PBEsol run on RuSn₂ (I4/mcm, #140), point defect As_Sn, 1 of 16 replaced finished: substitution energy E_sub = 0.12 eV
rVV10 run on TiMo3Se7Te (P1), Bi substituting for Se (site 3 of 7), 1 in 14 finished: electronic density of states near the Fermi level (within about 0.4 eV) = 0.586 states/eV per atom
HSE06 run on trirutile WV₂O₆ (remark: doubtful) finished: calculated band-gap energy = 1.43 eV
rSCAN run on Sc2C (P-3m1) finished: electronic density of states near the Fermi level (within about 0.4 eV) = 0.751 states/eV per atom
r2SCAN run on V₂FeNiSn₂ (I4̄2d, #122), neutral point defect v_Ni, pure-element reservoirs, 24-atom supercell (remark: doubtful: it includes the strain energy of another functional's geometry) finished: E_f = 1.95 eV
r2SCAN+rVV10 run on Fe₂NiTe₂ (Ibam, #72) finished: cell volume per atom = 20.2 Å³/atom
HSE06 run on Be₄B (P4/nmm, #129), neutral point defect V_Be (11-fold site), B-rich case, periodic cell with 40 atoms (remark: doubtful: it includes the strain energy of another functional's geometry) finished: E_f = 1.09 eV
TM run on HfZrTaSi₆ (P2, #3), point defect W_Ta, 1 of 4 replaced finished: electronic density of states near the Fermi level (within about 0.4 eV) = 0.268 states/eV per atom
r2SCAN run on rock-salt CaO (Fm-3m), Ge substituting for O, 1 in 27 finished: total spin moment per cell = 2 μ_B
PBEsol run on ordered Cd₀.₈Zn₀.₂Te (010) surface (Cm, #8), film thickness 9.0 Å finished: calculated band-gap energy = 1.50 eV; vs observed: bulk Cd0.8Zn0.2Te (alloy, F-43m): band gap = 1.57 eV (300 K, optical transmission cut-on)
r2SCAN run on Cu₂HfSe₃ (110) surface (C2/m, #12), film thickness 11.2 Å finished: γ_surf = 0.56 J m-2
PBEsol run on CaCuAs (112̄0) surface (P6̄m2, #187), film thickness 8.1 Å finished: γ_surf = 1.11 J m-2
PBEsol run on Ga₅P₂AsSb₂ (100) surface (Imm2, #44), film thickness 8.1 Å finished: γ_surf = 0.63 J m-2
PBEsol run on USiSe (I4/mmm), neutral B interstitial, 30-atom cell finished: displacement d_max of the most displaced host atom = 0.176 Å
PET-OMat-S (machine-learned potential) run on HfTiVSi₂Ge (Pmmn, #59) (remark: doubtful: the cell and its end members may not have kept one structure) finished: alloy formation enthalpy from the Cmmm parent compounds Ti₂VSi₂Ge and Hf₂VSi₂Ge = 9.865 meV atom⁻¹
r2SCAN run on Ti2NiAs (P21/m) finished: electronic density of states near the Fermi level (within about 0.2 eV) = 0.727 states/eV per atom
HSE06 run on TiAl3N4 (I4/mmm), neutral Al-on-Ti antisite, 40-atom cell, from the pure elements (remark: doubtful: it includes the strain energy of another functional's geometry) finished: E_f = -0.21 eV
EAM (force field) run on TiCoAl (Cmcm, #63) (remark: doubtful: it relaxed to a cell whose proportions differ from the given one's by over 8%) finished: shear modulus (VRH average) = 40.21 GPa, E_VRH = 108.9 GPa, Poisson's ratio (Hill) = 0.354, polycrystalline P-wave velocity = 6.014 km/s, aggregate shear-wave velocity VS = 2.860 km/s, elastic Debye temperature θD = 387.8 K
HISS run on YInI6 (C2), sheet, 2 layers finished: calculated band-gap energy = 3.06 eV
LDA run on Ga₅Al₂Sb₇ (Cm, #8), point defect Sn_Ga (site 5 of 5), 1 of 15 replaced (remark: doubtful: it includes the strain energy of another functional's geometry) finished: substitution energy E_sub = 0.81 eV
PBEsol run on FeCo₄Al₅ (110) surface (P4/mmm, #123), film thickness 6.0 Å finished: work function Φ = 4.88 eV
PBEsol run on Ba₂SrMg (110) surface (P4mm, #99), film thickness 9.0 Å finished: γ_surf = 0.40 J m-2
HSE06 run on USeTe (Pnma), neutral U vacancy, 24-atom cell, from the pure elements (remark: doubtful: it includes the strain energy of another functional's geometry) finished: E_f = 6.38 eV
r2SCAN+D3(BJ) run on Rh₈Sn (I4/mmm, #139) finished: formation energy per atom = -0.08 eV atom⁻¹
r2SCAN run on ordered Ga₀.₈Al₀.₂As (Imm2, #44) finished: mh* (harmonic average over directions) = 0.150 m_0
HSE06 run on MgV₂O₄ (I4₁/amd, #141), point defect In_Mg, 1 of 4 replaced (remark: not the ground state; doubtful: it includes the strain energy of another functional's geometry) finished: substitution energy E_sub = 3.70 eV
LDA run on Ag₃In₂GaSe₆ (C2, #5), neutral point defect In_Ag (site 1 of 4), pure-element reservoirs, 24-atom supercell (remark: doubtful: it includes the strain energy of another functional's geometry) finished: E_f = 0.20 eV
LAK run on NbW2CN2 (Amm2), O substituting for N (next to 2 Nb and 4 W), 25% O finished: electronic density of states near the Fermi level (within about 0.4 eV) = 0.367 states/eV per atom
PBEsol run on Rb₂ScAlF₄Cl₄ (I4/mmm, #139) finished: polycrystalline P-wave velocity = 5.334 km/s, aggregate shear-wave velocity VS = 3.037 km/s, elastic Debye temperature θD = 365.5 K
optB88-vdW run on Y6Si2SbTe3 (P-1), In substituting for Si, 1 in 6 finished: electronic density of states near the Fermi level (within about 0.4 eV) = 0.302 states/eV per atom
optB88-vdW run on hexagonal delafossite ScCuO₂, point defect Mo_Sc, 1 of 8 replaced finished: calculated largest gap near EF = 0.952 eV, calculated electronic gap between occupied and empty levels = 0.952 eV; vs observed: undoped ScCuO2 (phase not stated): optical gap = 3.3 eV
PBEsol run on RbCdSbBr₆ (P312, #149) finished: formation energy per atom = -1.10 eV atom⁻¹